r2SCAN run on PtAu5 (space group C2/m) finished: volume = 17.1 Å3/atom
r²SCAN+rVV10 run on C12H10Cl3N2Sb (space group P-1) finished: volume = 11.9 Å3/atom
r²SCAN+rVV10 run on C6Cl10 (space group P21/c) finished: volume = 20.0 Å3/atom [measured: volume = 20.72 Å³/atom (193 K, diffraction)]
r2SCAN run on AgAl2 (space group Pmmn) finished: volume = 16.3 Å3/atom
r2SCAN run on NiAlGe (space group P4/nmm) finished: volume = 14.3 Å3/atom
r2SCAN run on strontium chlorapatite (Sr5(PO4)3Cl) finished: volume = 14.5 Å3/atom [measured: volume = 14.44 Å³/atom (diffraction)]
r2SCAN run on Ca2MgAu4Sn3 (space group P-4m2) finished: volume = 23.6 Å3/atom
r2SCAN run on TiNb2V2B6 (space group Cmmm) finished: volume = 9.8 Å3/atom
r2SCAN run on La2TiIr4Ge3 (space group P-4m2) finished: volume = 18.8 Å3/atom
r2SCAN run on La3NiAg (space group C2/m) finished: volume = 28.6 Å3/atom
r2SCAN run on Au3Al (space group Immm) finished: volume = 16.9 Å3/atom
r²SCAN+rVV10 run on C18H12Br2MnN6 (space group P-1) finished: volume = 11.5 Å3/atom
r2SCAN run on LaMn2Si3 (space group Cmcm) finished: volume = 16.2 Å3/atom
r²SCAN+U run on NaFe2(HPO4)(PO4) (space group P-1) finished: volume = 13.1 Å3/atom [measured: volume = 12.91 Å³/atom (293 K, diffraction)]
r2SCAN run on PbPu(AsO4)2 (space group C2/m) finished: volume = 16.1 Å3/atom
r2SCAN run on LaMg4Ir2 (space group P42/mnm) finished: volume = 20.4 Å3/atom
r2SCAN run on Ti5FeSb2 (space group I4/mcm) finished: volume = 17.4 Å3/atom [measured: volume = 17.76 Å³/atom (diffraction)]
r2SCAN run on TlH2PO3 (thallium dihydrogen phosphite) (space group Pna21) finished: volume = 14.4 Å3/atom [measured: volume = 14.14 Å³/atom (150 K, diffraction)]
r2SCAN run on RhIrSi (space group F-43m) finished: volume = 14.6 Å3/atom
r²SCAN+rVV10 run on MnTe2 (manganese ditelluride) (space group R-3m) finished: volume = 28.9 Å3/atom [measured: MnTe2 (Pa-3): volume = 27.89 Å³/atom (diffraction)]
r2SCAN run on BaSrPuO6 (space group P312) finished: volume = 18.4 Å3/atom
r2SCAN run on Sr3SiP4 (space group Pnma) finished: volume = 24.6 Å3/atom
r2SCAN run on Pt6CuZn5 (space group Immm) finished: volume = 14.0 Å3/atom
r2SCAN run on Na3RhH6 (space group Pnma) finished: volume = 11.5 Å3/atom